DFT (PBEsol) gives Al4C2Ge in R3m (P = 8 GPa) an electronic density of states near the Fermi level (within about 0.2 eV) of 0.358 states/eV per atom.
DFT (PBEsol) predicts that ordered In0.5Ga0.5P in P3m1 has a volume per atom of 22.6 Å3/atom.
SCAN predicts that CuS3Ta in Pnma has a calculated VBM–CBM gap of 0.60 eV. In experiments on it, the band gap is 1.24 eV (photoluminescence).
DFT (PBE) gives Sn3GeO8 in Cm a calculated direct band gap of 0.953 eV.
DFT (PBEsol) gives tetragonal barium titanate (+5.4% shear, axes [110] and [001]) (remark: without LO-TO splitting) a highest optical phonon frequency at Γ of 555 1/cm. As measured, unstrained BaTiO3 (tetragonal perovskite, P4mm) has a highest zone-centre phonon of 520 cm⁻¹ (powder, 300 K, Raman spectroscopy).
HSEsol gives MgSnN2 (magnesium tin nitride) in R3m a calculated VBM–CBM gap of 0.67 eV. Experiment gives MgSnN2 (alloy, Fm-3m) a band gap of 2.3 eV.
DFT (PBE) predicts that Fe4LaSi4Ti in C2/m has a minimum distance from Si to its nearest neighbors of 2.199 Å and a maximum distance from Si to its first-shell neighbors of 2.470 Å.
rSCAN gives CoGe2Pd3Si2 in Pm a calculated VBM–CBM gap of 0.00 eV.
r2SCAN meta-GGA predicts that rock-salt BaTe in Fm-3m has a volume per atom of 44.0 Å3/atom. Experiment gives it a volume of 42.62 Å³/atom (diffraction).
PET-OMat-S+D3(BJ) (machine-learned potential) gives demicheleite-(Br) (bismuth sulfobromide) in Pnma a volume per atom of 26.8 Å3/atom. When it is measured, the volume is 26.00 Å³/atom (diffraction).
SevenNet-l3i5 (machine-learned potential) gives NaLiTa2O6 in R3 (-1% biaxial strain in the (10-10) plane) a strain energy of 1.716 meV/atom and a mean in-plane normal stress in the tension-positive convention of -2.391 GPa.
r2SCAN+rVV10 gives SSeV in P3m1 (remark: doubtful) a magnetic moment of 0.30 Bohr magnetons per atom.
DFT (PBE) predicts that AlGaIn2O6 in P-6m2 ((0001) biaxial strain, ε = -1.5%) has a calculated direct band gap of 2.036 eV.
r2SCAN meta-GGA gives Hf2ZrTiSi4 in Pm a volume per atom of 16.6 Å3/atom.
optB88-vdW gives Sn2Te6Ti in P-3m1 a heat of formation of -0.31 eV/atom.
DFT (PBEsol) predicts that coesite (silica) in C2/c ((001) plane strained biaxially by -4.5%, remaining dimensions unchanged) (remark: without LO-TO splitting) has a highest optical phonon frequency at Γ of 1311 1/cm. When unstrained SiO2 (P42/mnm) is measured, the highest zone-centre phonon is 966.2 cm⁻¹ (Raman).
DFT-LDA gives HfSi8Ti2Zr in Cm a calculated VBM–CBM gap of 0.00 eV.
DFT (PBE) gives berlinite-type gallium phosphate a heat of formation of -2.10 eV/atom. Measurements on GaPO4 (P3121) find a formation enthalpy of -1413 kJ/mol, or -2.441 eV/atom (trigonal).
DFT (PBEsol) gives Cd5SSe2Te2 in R3m a density of 5.629 g/cc, a mean nearest-neighbor separation of 2.649 Å, a length of lattice vector a of 4.378 Å, a unit cell dimension c of 53.69 Å and a ⟨dNN⟩ (Cd site, 4-fold coordination) of 2.686 Å.
WC gives α-tantalum hemicarbide ((0001) biaxial strain, ε = +2%) an electronic density of states near the Fermi level (within about 0.2 eV) of 0.251 states/eV per atom and a mean Fermi velocity ⟨vF⟩ of 3.977 10⁵ m/s.
B3LYP gives LuO3Sc in P3m1 a calculated direct band gap of 6.242 eV.
HSE03 gives a 2D form of GaS (gallium(II) sulfide) (in the unit cell of GaSe) an electron affinity (EA) of 4.45 eV.
DFT (PBE) predicts that GeMoSi in I4mm ((001) plane strained biaxially by +3%, remaining dimensions unchanged) has a strain energy of 33.06 meV/atom and a mean in-plane normal stress in the tension-positive convention of 11.54 GPa.
r2SCAN meta-GGA gives Ge5PbSn2 in P3m1 a density of 6.008 g/cc, a mean nearest-neighbor separation of 2.590 Å, a length of lattice vector a of 4.247 Å, a unit cell dimension c of 14.29 Å and a ⟨dNN⟩ (Pb site, 4-fold coordination) of 2.798 Å.
PET-OMAD-S (machine-learned potential) predicts that a 2D form of Br6GeZn (remark: without LO-TO splitting) has a highest optical phonon frequency at Γ of 259 1/cm.
WC predicts that SrPbTi2O6 in Pmm2 (+1.6% biaxial strain in the (100) plane) has a calculated VBM–CBM gap of 2.04 eV. Measurements on Pb0.5Sr0.5TiO3 (alloy) find an optical gap of 3.55 eV (film).
revPBE gives RuRhCo2 in P3m1 an electronic density of states near the Fermi level (within about 0.2 eV) of 1.046 states/eV per atom, a mean Fermi velocity ⟨vF⟩ of 3.635 10⁵ m/s, a spin polarization P close to the Fermi level of -7.99 % and a highest spin moment of any atom of 1.719 μB.
AM05 gives M'-lutetium tantalate a hole conductivity effective mass (directional harmonic mean) of 1.944 mₑ.
r2SCAN meta-GGA gives O5RbV2 in Pmmn (remark: doubtful) a hole conductivity effective mass (directional harmonic mean) of 4.769 mₑ.
PBE+D3(BJ) predicts that trigonal tellurium (P = 4.5 GPa) has a frequency of the lowest Γ-point optical mode (negative values denote imaginary frequencies) of 78.38 1/cm.
rev-vdW-DF2 gives CdS2Sn in P4mm a volume per atom of 24.2 Å3/atom.
DFT-LDA gives antiperovskite CCdNi3 (remark: without LO-TO splitting) a highest optical phonon frequency at Γ of 569 1/cm.